Computed values

yttrium tantalate (P21), under +3.38% shear between [001] and [010] by PBE0@PBE => calculated min. direct gap 5.945 eV [measured: unstrained YTaO4 (C2/c): band gap 5.0 eV (transmittance)]
α-Ga2O3 (R-3c) by GGA-PBE => calculated min. direct gap 2.934 eV [measured: smallest direct gap 5.3 eV (α (corundum))]
SnGe3Se2Te2 (Pm), under biaxial strain of -0.5% in the (001) plane by HSE06@PBE => calculated min. direct gap 0.923 eV
Sn2PbBaO6 (P4/mmm), -0.5% uniaxial deformation along [001] by PBE0 => calculated min. direct gap 4.261 eV
NbTaLuLaO8 (P2), under biaxial strain of -2% in the (010) plane by r²SCAN => calculated min. direct gap 4.130 eV
ZnMgO2 (R-3m) by HSE06@PBE => calculated min. direct gap 4.852 eV [measured: ZnMgO2 (alloy, P63mc): band gap 4.5 eV (film)]
MgZnSn2O6 (Pm) by r²SCAN => calculated min. direct gap 0.787 eV
Ti2ZrBa3O9 (Pmm2), at a pressure of 16 GPa by RPBE => calculated min. direct gap 2.253 eV
Nb2AlScO8 (C222), (010)-plane biaxial strain: +3.6%, cell clamped out of plane by optB88-vdW => calculated min. direct gap 1.877 eV
willemite-II silicon nitride, under biaxial strain of +3% in the (111) plane by BLYP => calculated min. direct gap 3.650 eV [measured: unstrained Si3N4 (cubic spinel, Fd-3m): band gap 4.8 eV (powder, soft X-ray absorption and emission spectroscopy)]
rock salt quicklime (Fm-3m) by GGA-PBEsol => calculated min. direct gap 3.922 eV [measured: smallest direct gap 7.08 eV (assigned to Γ though others put the least direct gap at X, at an unstated temperature)]
Al4As3Sb (Pmm2), under biaxial strain of -2.4% in the (100) plane by PBEsol0 => calculated min. direct gap 2.174 eV
hafnium oxysulfide (P213), under biaxial strain of +1.5% in the (001) plane by LDA => calculated min. direct gap 3.286 eV
Sb4SeTe5, 2D form, under an in-plane biaxial strain of +2% by GGA-PBEsol => calculated min. direct gap 0.846 eV
Zr2InRbO6 (I-42m), at a pressure of 2 GPa by HSE06@PBE => calculated min. direct gap 3.198 eV
TiSiN2O (Cc), under biaxial strain of -1.2% in the (001) plane by LDA => calculated min. direct gap 2.614 eV
SnZnO2 (P4mm), in the CdSnO2 lattice by rev-vdW-DF2 => calculated min. direct gap 1.915 eV
Hf2GeO6 (Immm) by PBE+U => calculated min. direct gap 1.002 eV
gallium(II) sulfide, 2D form by HSE => calculated min. direct gap 3.964 eV
rock-salt SrS (Fm-3m) by GGA-PBE => calculated min. direct gap 2.970 eV [measured: smallest direct gap 4.83 eV (NaCl structure, 2 K, at X)]
TiHfPb2O6 (P4mm) by r2SCAN0 => calculated min. direct gap 5.112 eV
Rb2Sn2Cl3I3 (Pmmm) by GGA-PBE => calculated min. direct gap 0.166 eV
W2S3Se (P3m1), (0001)-plane biaxial strain: +2.4%, cell clamped out of plane by MS2 => calculated min. direct gap 1.160 eV
magnesium metatitanate (R-3c), at a pressure of 3 GPa by r²SCAN => calculated min. direct gap 2.885 eV [measured: MgTiO3 (R-3) at ambient pressure: band gap 3.7 eV (298 K)]